Crystal & Symmetry & Theory & Remark & Computed energy band gap [eV] & lab value \\
\hline
ordered ZrW$_{0.25}$Mo$_{1.75}$O$_{8}$ & P1 & r2SCANh & - & 4.2 & - \\
MgVSi2O6 & C2/c & BEEF-vdW & - & 1.3 & - \\
chalcopyrite BeSnP$_{2}$ & - & G0W0 with spin-orbit coupling & - & 1.8 & - \\
InGaSiTeSe & P3m1 & hybrid DFT (HSE06) & - & 1.3 & - \\
Sb$_{4}$TeS$_{2}$ & R-3m & r2SCAN+D4 & without spin-orbit coupling & 0.0 & - \\
YIn$_{31}$Te$_{32}$S$_{16}$ & Cm & HSEsol & - & 1.9 & - \\
HfSi$_{2}$O$_{6}$ & P4$_{2}$/mnm & HSE06 with spin-orbit coupling & - & 5.1 & - \\
Sn$_{2}$WO$_{5}$ (tin tungsten oxide) & P2$_{1}$/c & hybrid DFT (HSE06) & - & 2.9 & - \\
Hg$_{2}$CdI$_{6}$ (mercury cadmium iodide) & C2/c & G0W0 with spin-orbit coupling & - & 2.9 & - \\
ordered CuGa$_{0.5}$Al$_{0.5}$S$_{2}$ & I-4 & hybrid DFT (HSE06) & - & 2.6 & - \\
SrLaCuS$_{3}$ (strontium lanthanum copper sulfide) & Pnma & HSE06 with spin-orbit coupling & - & 2.0 & SrLaCuS3 (alloy, Pnma): band gap = 1.86 eV (diffuse reflectance) \\
alumotantite (aluminum tantalate) & - & G0W0 with spin-orbit coupling & - & 5.5 & - \\
wurtzite-derived Zn$_{3}$WN$_{4}$ & - & G0W0 with spin-orbit coupling & - & 3.8 & band gap = 4.0 eV (powder, diffuse reflectance) \\
BiInSe3 & R3m & hybrid DFT (HSE06) & - & 1.1 & BiInSe3 (alloy, R-3m): band gap = 0.85 eV (film, optical) \\
SmNiAs (samarium nickel arsenide) & P-6m2 & DFT (r2SCAN) & 4f levels left out & 0.0 & - \\
Ba$_{3}$CeCr$_{2}$O$_{9}$ (barium cerium chromium oxide) & P-3m1 & hybrid DFT (HSE06) & - & 2.3 & - \\